GGA-PBEsol gives SiSn in P6_3mc (started as P63mc (form 2)) a cell volume per atom of 26.9 Å3/atom.
GGA-PBE predicts that CoH3 in R-3c has a cell volume per atom of 5.5 Å3/atom.
GGA-PBEsol predicts that WSe3 in P4/nmm has a cell volume per atom of 33.5 Å3/atom.
PET-OMAD-S (machine-learned potential) predicts that InGaAlSb3 in P3m1 has a cell volume per atom of 30.7 Å3/atom.
CHGNet 0.3.0 (machine-learned potential) gives GaSn3 in Fm-3m (at 3 GPa) a cell volume per atom of 24.1 Å3/atom.
PBE+D3(BJ) gives SrSi2 in P6/mmm a cell volume per atom of 22.1 Å3/atom. In the lab, SrSi2 (P4332) shows a volume of 23.26 Å³/atom (diffraction).
LDA predicts that Nb2VN3 in P-6m2 (at 4 GPa) has a cell volume per atom of 9.7 Å3/atom.
rev-vdW-DF2 predicts that ScI3 in P-31m has a cell volume per atom of 38.1 Å3/atom.
GGA-PBEsol gives TiVO4 in P-42_1m (-1% uniaxial strain along [110]) a cell volume per atom of 9.9 Å3/atom.
CHGNet 0.3.0 (machine-learned potential) predicts that Ga3NO3 in R-3m (+1% uniaxial strain along [11-20]) has a cell volume per atom of 10.7 Å3/atom.
WC gives Ti2CoAl3 in P4mm (at 7.5 GPa) a cell volume per atom of 13.8 Å3/atom.
r²SCAN predicts that HfTiO4 in P4/mmm has a cell volume per atom of 10.0 Å3/atom.
PBE+U gives Sr2GdAs6 in P21/c a cell volume per atom of 27.2 Å3/atom.
GGA-PBE gives ZrMn6Ga2Sn4 in P6/mmm a cell volume per atom of 16.7 Å3/atom.
GGA-PBEsol predicts that ZrO2 in P4_2/nmc (-2% biaxial strain in the (110) plane) has a cell volume per atom of 10.7 Å3/atom. As measured, unstrained ZrO2 (P42/nmc) has a volume of 11.13 Å³/atom (diffraction).
Tersoff (force field) predicts that SiGe3 in P3m1 (+1.5% biaxial strain in the (0001) plane) has a cell volume per atom of 22.5 Å3/atom.